Calculated properties

orthorhombic W15Ru48Ir (Fmm2, No. 42); r²SCAN; E_f -0.06 eV/atom
B-niobium pentoxide (C2/c, No. 15), treated as non-magnetic; r²SCAN; E_f -2.89 eV/atom [measured: Nb2O5 (phase not stated): formation enthalpy -455.2 kcal/mol (298 K, combustion calorimetry)]
Heusler Rh2MnSn (Fm-3m); r²SCAN; E_f -0.59 eV/atom
gamma-TiAl (P4/mmm); revTPSS; E_f -0.41 eV/atom [measured: formation enthalpy -72.7 kJ/mol]